Simulation summary

At the DFT-PBE level, Ga₂NAs (#156) shows a V/N of 17.4 Å3/atom.
At the DFT-PBEsol level, TiNa₂Cl₆ (#225) shows a V/N of 23.7 Å3/atom.
At the GFN1-xTB (tight binding) level, ordered CoNiSi₃.₅Ge₀.₅ (#42) shows a V/N of 14.3 Å3/atom.
At the DFT (LDA) level, ordered Hg₀.₅Zn₀.₅F₂ (#141) shows a V/N of 11.7 Å3/atom.
According to DFT (LDA), ordered Ta₀.₅Nb₀.₅P (#44) (Imm2 atomic arrangement with 50% mixed pairs) has a V/N of 15.3 Å3/atom.
According to DFT-PBE, ZrNb₂O₆ (#71) (biaxial ε∥ = -0.75%, (001) plane) has a V/N of 10.5 Å3/atom.
At the MACE-MPA-0 (machine-learned potential) level, NbTaO₅ (#25) shows a V/N of 14.4 Å3/atom.
At the PET-OMat-S (machine-learned potential) level, spinel Sc₂MgS₄ (I41/amd starting geometry) shows a V/N of 21.9 Å3/atom. In experiments on it, the volume is 21.43 Å³/atom (diffraction).
According to DFT-PBEsol, In₃P₂As (#25) (biaxial ε∥ = -2%, (001) plane) has a V/N of 25.8 Å3/atom.
At the DFT (LDA) level, Pb2ZrTiO6 (P4mm) shows a V/N of 13.0 Å3/atom.
At the DFT (r2SCAN) level, rutile TiO2 (P42/mnm) (-2% biaxial strain in the (001) plane) shows a V/N of 10.2 Å3/atom. When unstrained TiO2 (P42/mnm) is measured, the volume is 10.38 Å³/atom (diffraction).
According to optB88-vdW, 2H-WSe₂ (biaxial ε∥ = +3.6%, (0001) plane) has a V/N of 22.6 Å3/atom. Experiment gives unstrained WSe2 (P63/mmc) a volume of 20.15 Å³/atom (diffraction).